Crystal, Space group, System, Method, Remark, Result, expt.
ScInAl2N4, I-4, -2% biaxial strain in the (001) plane, PET-OMAD-S (machine-learned potential), -, volume 12.3 Å³/atom, -
Sc2TaNbO8, P2, "ε_[100] = +2.4%, uniaxial", LDA, -, volume 11.2 Å³/atom, -
AgCu2Ga, P4/mmm, ε_biax = +3% in the (001) plane, GGA-PBEsol, -, "density of states within about 0.2 eV of the Fermi level 0.282 states/eV per atom; mean Fermi velocity 10.53 10⁵ m/s; mean in-plane stress, positive in tension 0.636 GPa", -
Ga3Al3NP5, Cm, "ε_[010] = +2%, uniaxial", GGA-PBE, -, "energy relative to the unstrained cell 2.940 meV/atom; uniaxial stress, positive in tension 2.480 GPa", -
Ga3Al2InN3P3, P31m, ε_biax = +1.5% in the (11-20) plane, LDA, -, volume 15.9 Å³/atom, -
Co5Cu, P-62m, "ε_[1-100] = +2.4%, uniaxial", GGA-PBEsol, -, volume 10.6 Å³/atom, -
Au5Ag6In3, P3m1, ε_biax = -2.25% in the (0001) plane, GGA-PBEsol, -, calculated band gap 0.00 eV, -
MoReS2Se2, P-6m2, "ε_[11-20] = +1.5%, uniaxial", rev-vdW-DF2, -, calculated band gap 0.00 eV, -
YFe3Ga4O12, C2, -, PBE+U, -, formation energy -2.11 eV/atom, -
Rb2KInF6, Fm-3m, -, WC, doubtful, hole mass (harmonic mean over directions) 5.334 m_e, -
Ag12Sn3Sb, Pmm2, "-4.5% uniaxial strain along [100], other dimensions held", r²SCAN, -, "density of states within about 0.4 eV of the Fermi level 0.235 states/eV per atom; energy relative to the unstrained cell 18.72 meV/atom; uniaxial stress, positive in tension -7.570 GPa", -
Cs2Ni3TiF12, R-3m, -, r²SCAN, -, largest spin moment on one atom 1.760 μB, -
Ti6CoCu, P-6m2, -, MACE-MPA-0 (machine-learned potential), -, lowest optical phonon at the zone centre (negative if imaginary) -116.3 cm⁻¹, -
GaP, -, "+2.4% (001) biaxial strain, out-of-plane dimension fixed", GGA-PBE, -, calculated smallest direct gap 1.119 eV, unstrained GaP (F-43m): smallest direct gap = 2.78 eV (E0 end point of the alloy series)
MnFe2Ni3, P4/mmm, "+1% (001) biaxial strain, out-of-plane dimension fixed", MACE-MPA-0 (machine-learned potential), -, "energy relative to the unstrained cell 1.982 meV/atom; mean in-plane stress, positive in tension 2.707 GPa", -
WNb2C3, P-3m1, ε_biax = -1% in the (0001) plane, r²SCAN, -, density of states within about 0.2 eV of the Fermi level 0.402 states/eV per atom, -